DFT results

1. CoAgAl2 (P4/mmm), no spin: PBEsol DOS near EF (about ±0.4 eV) 0.487 states/eV per atom, relative energy (reference: run with ferromagnetic initial moments) 25.30 meV per Co atom
2. rhombohedral ScInN2 (R-3m): PBE+D2 average high-frequency dielectric constant 9.231
3. hexagonal ZrTiAs2 (P-6m2), P-6m2 ordered phase, 9% dissimilar pairs: PET-OMat-S (machine-learned potential) elastic stiffness c44 106.4 GPa, max. Γ phonon freq. (computed cell) 283.9 1/cm, energy per atom referenced to the P-6m2-ordered phase with 27% unlike pairs 5.736 meV/atom
4. rhombohedral In5PSb4 (R3m): r2SCAN (remark: doubtful) DOS near EF (about ±0.2 eV) 0.034 states/eV per atom
5. orthorhombic KNa4CoO4 (Pmn21): PBE+U largest single-site spin moment (m_max) 2.960 μ_B
6. trigonal Gd2O2Se (gadolinium oxyselenide) (P-3m1): CHGNet 0.3.0 (machine-learned potential) cell volume per atom 18.5 Å³/atom; vs expt.: volume = 17.81 Å³/atom (diffraction)
7. monoclinic PdCrO2 (C2/m), biaxially strained by -2.25% in the (010) plane, cell otherwise fixed: PBE DOS near EF (about ±0.4 eV) 0.267 states/eV per atom, largest single-site spin moment (m_max) 2.593 μ_B, strain-induced change in total energy 18.99 meV/atom, mean biaxial stress (tension positive) -12.15 GPa; vs expt.: PdCrO2 (R-3m): ordered moment = 2.2 μB (for Cr, at 2 K, by neutron diffraction, on a single crystal)
8. rhombohedral SnPbSSe (R3m): revPBE (remark: doubtful: the gap is so narrow that the bands may be crossed or inverted) theoretical direct band gap 0.104 eV
9. tau-boride Ta2Ni21B6: PBE a-axis length 10.51 Å
10. cubic RbO4Cl (F-43m): PBE (remark: without LO-TO splitting) ω_max(Γ) 1015 1/cm
11. tetragonal ZrTiO4 (zirconium titanate) (I-4m2), under biaxial strain of -2% in the (001) plane: PBE strain-induced change in total energy 7.728 meV/atom, mean biaxial stress (tension positive) -4.738 GPa
12. PtWSe4 (P3m1): GFN1-xTB (tight binding) theoretical Eg 0.00 eV
13. Al2Ga2PSb3 (Amm2), at 0.5 GPa: PBEsol longest P–X distance (X = first-shell neighbor) 2.479 Å, volume change -0.828 %
14. LaYSc2O6 (Pm), at 1.5 GPa: SCAN (remark: doubtful) electron band mass 1.94 m_e
15. monoclinic Cd2SSe (Cm): PET-MAD-S 1.6 (machine-learned potential) cell volume per atom 27.0 Å³/atom
16. Pb4C3Ge (Amm2): PET-MAD-S 1.6 (machine-learned potential) VRH shear modulus G 30.48 GPa, E_VRH 78.75 GPa
17. cubic InS (indium monosulfide) (F-43m): PBE cell volume per atom 31.5 Å³/atom; vs expt.: InS (Pnnm): volume = 23.29 Å³/atom (diffraction)
18. cubic Ga3AlN4 (P-43m), under biaxial strain of +1.6% in the (001) plane: PBEsol (remark: without LO-TO splitting) ω_max(Γ) 683 1/cm
19. 2H-WSSe (P63mc): GFN1-xTB (tight binding) cell volume per atom 17.8 Å³/atom
20. orthorhombic CrFeCoNi (Pmm2): MEAM (force field) bulk modulus B 195 GPa; vs expt.: CrFeCoNi (fcc, Fm-3m): bulk modulus = 206 GPa (third-order Birch-Murnaghan fit, high-pressure XRD)
21. tetragonal SrCdF4 (P4/mmm): PBE cell volume per atom 15.3 Å³/atom
22. Ag2CuAl2 (Immm), -0.5% biaxial strain in the (001) plane: EAM (force field) (remark: doubtful: it relaxed to a cell whose proportions differ from the given one's by over 8%) cell volume per atom 15.8 Å³/atom
23. tetragonal W3Ni2 (P4/mmm): SevenNet-0 (machine-learned potential) VRH shear modulus G 40.89 GPa, E_VRH 117.3 GPa, elastic stiffness c11 416.6 GPa, elastic stiffness c12 207.0 GPa, elastic stiffness c13 274.1 GPa, elastic stiffness c33 334.5 GPa
24. HfTaPd2Si4 (Pm), +2% biaxial strain in the (100) plane, other dimensions held: TPSS theoretical Eg 0.00 eV
25. Eu2SrNi6As6 (Immm): PBE+U a-axis length 4.149 Å, b-axis lattice constant 10.25 Å, c 12.46 Å
26. Fe2PdNi (P4/mmm): EAM (force field) cell volume per atom 12.5 Å³/atom
27. monoclinic KH2PO3Te (Cm), +2.4% [010] uniaxial strain: PBEsol electron band mass 0.59 m_e
28. orthorhombic InAlAsP (Pmm2): PBE electron band mass 0.09 m_e
29. monoclinic ZrCl4 (zirconium tetrachloride) (P2/c), -1% [100] uniaxial strain: PBE+D3(BJ) theoretical Eg 3.60 eV
30. orthorhombic Zr2RhGa (Pmmm): PBEsol mass density 8.401 g/cc, avg. NN distance rNN 2.857 Å, a-axis length 3.098 Å, b-axis lattice constant 3.740 Å, c 6.056 Å, average distance from the Zr site to its 12 nearest neighbors 2.929 Å
31. hexagonal ScN (scandium nitride) (P63mc), with the lattice vectors of InN: PBE theoretical direct band gap 2.869 eV; vs expt.: unstrained ScN (rock-salt, Fm-3m): smallest direct gap = 2.1 eV
32. monoclinic Ca2Br3Cl (Pm): PBEsol (remark: doubtful) harmonic average of the effective mass of holes over crystal directions 1.390 m_e